{"compound": "tetragonal Pt2Sn", "space_group": "I4/mmm", "system": "(100) slab, 9.8 Å film", "method": "HSE06", "calculated energy band gap [eV]": 0.00}
{"compound": "orthorhombic V6W5Mo", "space_group": "Immm", "system": "(001) slab, 19.3 Å film", "method": "BEEF-vdW", "calculated energy band gap [eV]": 0.00}
{"compound": "trigonal BaLaPd2Ga2", "space_group": "P-3m1", "system": "(11-20) slab, 6.8 Å film", "method": "HSE06", "calculated energy band gap [eV]": 0.00}
{"compound": "orthorhombic V4WRu", "space_group": "Cmmm", "system": "(100) slab, 8.4 Å film", "method": "r2SCAN+SOC", "calculated energy band gap [eV]": 0.00}
{"compound": "tetragonal LaOBr", "space_group": "P4/nmm", "system": "(100) slab, 12.3 Å film", "experiment": "bulk LaOBr (P4/nmm): band gap = 5.35 eV (powder, diffuse reflectance)", "method": "MS-PBEl", "calculated energy band gap [eV]": 4.29}
{"compound": "orthorhombic SrHN", "space_group": "Cmcm", "system": "(001) slab, 13.6 Å film", "method": "HSE06", "calculated energy band gap [eV]": 2.16}
{"compound": "monoclinic CoS2Cl2", "space_group": "C2/m", "method": "HSE06", "calculated energy band gap [eV]": 1.42}
{"compound": "monoclinic Ga3AlAs3Sb", "space_group": "Cm", "method": "LDA", "calculated energy band gap [eV]": 0.00}
{"compound": "epsilon-Cu3Sn", "space_group": "Pmmn", "system": "(001) slab, 14.3 Å film", "experiment": "bulk Cu3Sn (phase not stated): band gap = 0 eV (a metal, no gap)", "method": "HSE06", "calculated energy band gap [eV]": 0.00}
{"compound": "tetragonal MoCu", "space_group": "P4/mmm", "system": "(110) slab, 5.4 Å film", "method": "LDA", "calculated energy band gap [eV]": 0.00}
{"compound": "B2NAs", "space_group": "C2", "method": "r2SCAN+D3(BJ)", "calculated energy band gap [eV]": 1.78}
{"compound": "ZnInGa", "system": "(001) film, about 12 Å thick (on the ordered crystal's own axes), with Pb for the outermost Ga", "method": "HSE06", "calculated energy band gap [eV]": 0.00}
{"compound": "orthorhombic Hf6CuZn5", "space_group": "Immm", "system": "(001) slab, 20.7 Å film", "method": "r²SCAN", "calculated energy band gap [eV]": 0.00}
{"compound": "Sr2RhH5", "space_group": "I4mm", "method": "PBEsol", "calculated energy band gap [eV]": 0.52}
{"compound": "CoAu3Cu2Sn6", "space_group": "C2/m", "system": "(100) surface, 13.0 Å film", "method": "HSE06", "calculated energy band gap [eV]": 0.00}
{"compound": "tetragonal Rb2CdF2Cl2", "space_group": "I4/mmm", "system": "(100) slab, 9.1 Å film", "method": "r²SCAN", "calculated energy band gap [eV]": 4.43}
{"compound": "triclinic ZnBi2F12", "space_group": "P-1", "system": "nanosheet, 2 layers", "method": "HISS+SOC", "calculated energy band gap [eV]": 5.29}
{"compound": "tetragonal CoPt2", "space_group": "I4/mmm", "system": "(100) slab, 6.7 Å film", "method": "HSE06", "calculated energy band gap [eV]": 0.00}
{"compound": "tetragonal Ag2CdGeS4", "space_group": "I-4", "experiment": "Ag2CdGeS4 (orthorhombic): band gap = 2.32 eV", "method": "revPBE0", "calculated energy band gap [eV]": 2.77}
{"compound": "tetragonal SrAu2Al2", "space_group": "I4/mmm", "system": "(100) slab, 6.5 Å film", "method": "HSE06", "calculated energy band gap [eV]": 0.00}
{"compound": "orthorhombic Cu4CdHgSn2Te8", "space_group": "Amm2", "method": "SG4", "calculated energy band gap [eV]": 0.00}
{"compound": "211 MAX phase Ta2AlC", "system": "(10-10) slab, 13.3 Å film", "experiment": "bulk Ta2AlC (211 MAX phase, P63/mmc): band gap = 0 eV (a metal, no gap)", "method": "BEEF-vdW", "calculated energy band gap [eV]": 0.00}
{"compound": "tetragonal Mg5Pd4In4", "space_group": "I4/m", "method": "vdW-DF2", "calculated energy band gap [eV]": 0.00}
{"compound": "orthorhombic Ti5In", "space_group": "Cmmm", "method": "OFR2", "calculated energy band gap [eV]": 0.00}